First-principles data

## OTl2 (R-3m)
r2SCAN, of the electrons alone, at long wavelengths results
Δn: 0.284
refraction index: 3.442

## LiN4NaNb2 (R-3m)
DD-r2SCANH with spin-orbit coupling results
energy by which the lowest direct gap exceeds the band gap with the DD-r2SCANH functional: 0.34 eV

## Ge2Os2Th (I4/mmm)
r2SCAN meta-GGA results
ξ_clean (r²SCAN): 2613 nm
London magnetic penetration depth of the defect-free crystal from r2SCAN: 56 nm
r2SCAN product λ⟨ω²⟩ of EPC constant and mean square phonon frequency: 84 meV²
ω_log (r2SCAN): 11.4 meV

## H5La2 (P4/mmm)
r2SCAN+rVV10 results
volumetric mass density: 5.35 g/cm³
formation energy ΔE_cp relative to the most competing phases: 6 meV per atom
cohesive energy: 3.61 eV atom⁻¹
N(E_F): 0.19 per eV per atom

## Te3TlY2 (P-3m1)
r2SCAN meta-GGA results
heat of formation: -1.3 eV atom⁻¹

## SiO2 (C2/m)
r2SCAN meta-GGA results
volumetric mass density: 1.79 g/cm³
formation energy ΔE_cp relative to the most competing phases: 20 meV per atom
cohesive energy: 6.45 eV atom⁻¹
expt.: SiO2 (amorphous, fused quartz): density = 2200 kg/m³ (298 K); SiO2 (phase not stated): cohesive energy = 6.43 eV per atom (heats of formation)

## ZnBe2I4Br2 (P42/m)
r2SCAN+rVV10 results
heat of formation: -0.8 eV atom⁻¹

## Ge2PdPtSe2 (P21)
HSE06 hybrid DFT results
calculated smallest direct gap: 1.05 eV

## B2Hf2Sn (P-6m2)
r2SCAN meta-GGA results
cell volume per atom: 15 Å^3/atom

## LaYIr2H4 (Amm2)
r2SCAN meta-GGA results
volumetric mass density: 9.74 g/cm³
formation energy ΔE_cp relative to the most competing phases: 36 meV per atom
cohesive energy: 4.67 eV atom⁻¹
N(E_F): 0.11 per eV per atom

## Br3OW (C2/m)
HSE06 hybrid DFT results
calculated electronic band gap: 1.0 eV

## SrSbS2F (P21/m)
r2SCAN+rVV10 with independent particles and HSE06's gap, at long wavelengths results
zero-frequency birefringence at the independent-particle level: 0.855
n(0) (IPA): 2.94

## YbCu2Si2 (I4/mmm)
DFT (PBEsol) results
resistivity of a square wire of width 8 nm at room temperature: 16.0 uOhm cm

## KAsF6 (R-3)
r2SCAN+rVV10 results
cell volume per atom: 13 Å^3/atom
expt.: volume = 14.17 Å³/atom (291 K, diffraction)

## LiNaO2Zn (C2/m)
r2SCAN meta-GGA results
volumetric mass density: 3.68 g/cm³
formation energy ΔE_cp relative to the most competing phases: 18 meV per atom
cohesive energy: 3.66 eV atom⁻¹

## γ′-GaSe
DD-RSH-CAM with spin-orbit coupling results
calculated electronic band gap: 2.1 eV
expt.: GaSe (phase not stated): band gap = 2.0 eV

## ordered Mg0.5Zn0.5As2 (F222)
DD-r2SCANH with spin-orbit coupling results
calculated electronic band gap: 1.8 eV

## AgCsHg3O4 (P-421m), temperature: 300
Boltzmann equation in PET-MAD, on a structure that the potential relaxed and DFT didn't results
coherence fraction κ_C/κ_L at room temperature (MLIP, BTE): 39 %
proportion of heat-carrying phonon scattering due to 4-phonon interactions at room temperature (Peierls-Boltzmann equation, machine-learning force field): 26 %
Λ_50 at room temperature (phonon BTE, MLIP): 2.3 nm

## CIrY (P213)
r2SCAN meta-GGA results
cell volume per atom: 15 Å^3/atom

## Ba5O15Ti2Zr3 (R-3m)
r2SCAN meta-GGA results
ε(0): 106

## ordered Sn0.25Ge0.25Si0.5 (I-42d)
r2SCAN meta-GGA results
calculated smallest direct gap: 0.90 eV

## AsK3 (P63/mmc)
vdW-DF3-opt2 results
heat of formation: -0.4 eV atom⁻¹
expt.: formation enthalpy = -186.2 kJ/mol, or -0.4825 eV/atom (298 K)

## GaHfPdRh (F-43m)
r2SCAN meta-GGA results
volumetric mass density: 12.03 g/cm³
formation energy ΔE_cp relative to the most competing phases: 74 meV per atom
cohesive energy: 5.49 eV atom⁻¹
N(E_F): 0.59 per eV per atom

## Zn2(TeO3)Cl2 (Pccn)
r2SCAN+rVV10 results
lowest zone-center optical phonon frequency: 15 1/cm
highest zone-centre phonon wavenumber with the longitudinal-optical (LO) correction: 804 1/cm
smallest eigenvalue of the total (electronic + ionic) static dielectric tensor: 6.97

## S4Sc3Zr2 (P-3m1)
DFT (PBEsol) results
electrical resistivity at 300 K: 45 uOhm cm

## CuLaZn (P-6m2)
r2SCAN meta-GGA results
heat of formation: -0.3 eV atom⁻¹

## CsCuS3Zr (Cmcm)
r2SCAN meta-GGA results
net magnetic moment μ: 0.0 Bohr magnetons per atom

## NaNi3Sb3Ti2 (Imm2), temperature: 300
Boltzmann equation in PET-OMat (on a structure that the potential relaxed and DFT didn't) results
Λ_50 at room temperature (phonon BTE, MLIP): 38.4 nm

## Li4O6TeZn (C2)
r2SCAN meta-GGA results
conduction-band density of states effective mass: 0.58 mₑ
electron effective mass in the lightest direction: 0.53 mₑ
maximum directional electron effective mass: 0.67 mₑ
energy separation to the next conduction band at the CBM: 3.42 eV
hole density-of-states effective mass: 5.88 mₑ
minimum eigenvalue of the hole effective-mass tensor: 1.82 mₑ

## O7Rb2SrTa2 (I4/mmm)
HSE06 hybrid DFT results
calculated smallest direct gap: 4.15 eV

## CaIn2Sn2 (Cmmm)
r2SCAN meta-GGA results
volumetric mass density: 6.39 g/cm³
cohesive energy: 2.97 eV atom⁻¹
N(E_F): 0.393 per eV per atom

## K2Ca4USi4O16 (P-1)
r2SCAN, of the electrons alone, at long wavelengths results
refraction index: 1.690
Δn: 0.057